Computed values

## cuprite (dicopper oxide)
optB88-vdW results
Hill-averaged shear modulus GH: 3.85 GPa
Hill-averaged Young's modulus: 11.41 GPa
c11: 118.2 GPa
c12: 111.7 GPa
c44: 4.28 GPa
isotropic Poisson ratio (VRH): 0.483
experimental value: shear modulus = 10.35 GPa (Cu2O type, Hill average from single-crystal elastic constants, ultrasonic pulse), Young's modulus = 30.12 GPa, C11 = 121 GPa (cuprite, simple cubic, quoted earlier experiment), C12 = 100.3 GPa (pulse-echo), C44 = 10.9 GPa (cubic), Poisson's ratio = 0.454 (single crystal, ultrasonic)